First-principles data

AlN (F-43m), -1.5% uniaxial strain along [111] by PBEsol (remark: without LO-TO splitting) -> highest zone-center phonon 668 cm⁻¹; vs experimental value: AlN (F-43m): highest zone-centre phonon = 646 cm⁻¹ (film, infrared spectroscopic ellipsometry)
Sr<sub>2</sub>ZrTiO<sub>6</sub> (C2/m, monoclinic) by rigid-ion Morse (force field) (remark: without LO-TO splitting) -> highest zone-center phonon 914 cm⁻¹
CuGeP<sub>2</sub> (I-42d, tetragonal), (001) in-plane biaxial strain of -1% by HSE06 (remark: without LO-TO splitting) -> highest zone-center phonon 366 cm⁻¹
Ti<sub>3</sub>GaC (Cmcm, orthorhombic), ε = -2.4% along [001], all other strain components zero by r2SCAN (remark: without LO-TO splitting) -> highest zone-center phonon 656 cm⁻¹
Cd<sub>2</sub>HgS<sub>2</sub>Te (Imm2, orthorhombic), (010) in-plane biaxial strain of +1.5% by HSE06 (remark: without LO-TO splitting) -> highest zone-center phonon 265 cm⁻¹
AlGa<sub>3</sub>S<sub>6</sub> (P1, triclinic) by B3LYP (remark: without LO-TO splitting) -> highest zone-center phonon 484 cm⁻¹
GaAl<sub>2</sub>N<sub>3</sub> (Imm2, orthorhombic), pressure: 12 GPa by PBEsol (remark: without LO-TO splitting) -> highest zone-center phonon 773 cm⁻¹
Sn<sub>2</sub>SSe<sub>2</sub>Te (P3m1, trigonal) by r2SCAN+rVV10 (remark: without LO-TO splitting) -> highest zone-center phonon 303 cm⁻¹
Heusler TiFe<sub>2</sub>Sn (Fm-3m, cubic), +5.4% [001]/[110] shear strain by PBEsol (remark: without LO-TO splitting) -> highest zone-center phonon 283 cm⁻¹
cubic Cu<sub>3</sub>N, (110) in-plane biaxial strain of +0.8% by HSE06 (remark: without LO-TO splitting) -> highest zone-center phonon 666 cm⁻¹; vs experimental value: Cu3N (cubic anti-ReO3, Pm-3m): highest zone-centre phonon = 629.1 cm⁻¹ (film, FTIR reflectivity and transmissivity)
SrPd2In (P63/mmc), -1% uniaxial strain along [11-20] by HSE06 (remark: without LO-TO splitting) -> highest zone-center phonon 182 cm⁻¹
MnAg2AuS4 (I-42m), +1% biaxial strain in the (001) plane by MACE-MPA-0 (machine-learned potential) (remark: doubtful: it relaxed to a cell whose proportions differ from the given one's by over 8%; without LO-TO splitting) -> highest zone-center phonon 340 cm⁻¹
Ba<sub>2</sub>HgO<sub>2</sub>Cl<sub>2</sub> (C2/m, monoclinic) by r2SCAN (remark: without LO-TO splitting) -> highest zone-center phonon 600 cm⁻¹
TiWPtAl<sub>3</sub> (Amm2, orthorhombic), uniaxial strain ∥ [010]: -3% by r2SCAN (remark: without LO-TO splitting) -> highest zone-center phonon 381 cm⁻¹
Sr3STe2 (P-3m1) by PBEsol (remark: without LO-TO splitting) -> highest zone-center phonon 206 cm⁻¹
In<sub>5</sub>Al<sub>2</sub>As<sub>4</sub>P<sub>3</sub> (R3m, rhombohedral), +2.25% [1-100]/[0001] shear strain by PET-MAD-S 1.6 (machine-learned potential) (remark: without LO-TO splitting) -> highest zone-center phonon 429 cm⁻¹
GaAlAsSb (P3m1) by r2SCAN (remark: without LO-TO splitting) -> highest zone-center phonon 360 cm⁻¹
Ni<sub>2</sub>AuIn (P4/mmm, tetragonal), keeping the Pd<sub>2</sub>AuIn lattice by r2SCAN (remark: without LO-TO splitting) -> highest zone-center phonon 142 cm⁻¹
BeCu<sub>2</sub>Cl<sub>4</sub> (I-42m, tetragonal), pressure: 16 GPa by HSE06 (remark: without LO-TO splitting) -> highest zone-center phonon 640 cm⁻¹
Ca3BN3 (P4/mmm) by LDA (remark: without LO-TO splitting) -> highest zone-center phonon 1713 cm⁻¹
Zr<sub>5</sub>In<sub>3</sub> (Cmmm, orthorhombic), keeping the Ti<sub>5</sub>In<sub>3</sub> lattice by r2SCAN (remark: without LO-TO splitting) -> highest zone-center phonon 269 cm⁻¹
Cs<sub>2</sub>KRbPt<sub>2</sub>C<sub>4</sub> (Cm, monoclinic), under biaxial strain of -3% in the (010) plane, other dimensions fixed by PET-OMat-S (machine-learned potential) (remark: without LO-TO splitting) -> highest zone-center phonon 1911 cm⁻¹
HfW2O8 (P-3m1), +1.6% biaxial strain in the (0001) plane by HSE06+D3 (remark: without LO-TO splitting) -> highest zone-center phonon 1068 cm⁻¹
NiMoO3 (R-3), -1% biaxial strain in the (0001) plane by r2SCAN (remark: without LO-TO splitting) -> highest zone-center phonon 679 cm⁻¹
Cu<sub>2</sub>Zn<sub>3</sub>O<sub>5</sub> (R3m, rhombohedral), keeping the Cd<sub>2</sub>Zn<sub>3</sub>O<sub>5</sub> lattice by r2SCAN (remark: without LO-TO splitting) -> highest zone-center phonon 404 cm⁻¹
2H-CuAlO<sub>2</sub>, under biaxial strain of +1.6% in the (10-10) plane, other dimensions fixed by MACE-MPA-0 (machine-learned potential) (remark: without LO-TO splitting) -> highest zone-center phonon 712 cm⁻¹; vs experimental value: unstrained CuAlO2 (rhombohedral delafossite, R-3m): highest zone-centre phonon = 767.2 cm⁻¹ (Raman spectroscopy)
Sc2S3 (Immm) by r2SCAN (remark: without LO-TO splitting) -> highest zone-center phonon 327 cm⁻¹
VS<sub>2</sub> (R3m, rhombohedral), uniaxial strain ∥ [1-100]: -2.4% by HSE06+D3(BJ) (remark: without LO-TO splitting) -> highest zone-center phonon 490 cm⁻¹; vs experimental value: unstrained VS2 (P-3m1): highest zone-centre phonon = 390 cm⁻¹ (powder, 5 K, far-infrared absorption in a CsI pellet)
LuO3 (Cmcm), +2% biaxial strain in the (001) plane, other dimensions held by PBEsol (remark: without LO-TO splitting) -> highest zone-center phonon 1164 cm⁻¹
HfVI<sub>6</sub> (P-31m, trigonal) by r2SCAN+D3(BJ) (remark: not the ground state; without LO-TO splitting) -> highest zone-center phonon 208 cm⁻¹
TiZrMo<sub>2</sub>Si<sub>2</sub> (I4mm, tetragonal), keeping the TiZrTa<sub>2</sub>Si<sub>2</sub> lattice by PBEsol (remark: without LO-TO splitting) -> highest zone-center phonon 352 cm⁻¹
Y<sub>5</sub>LaN<sub>6</sub> (C2/m, monoclinic) by PET-MAD-S 1.6 (machine-learned potential) (remark: without LO-TO splitting) -> highest zone-center phonon 541 cm⁻¹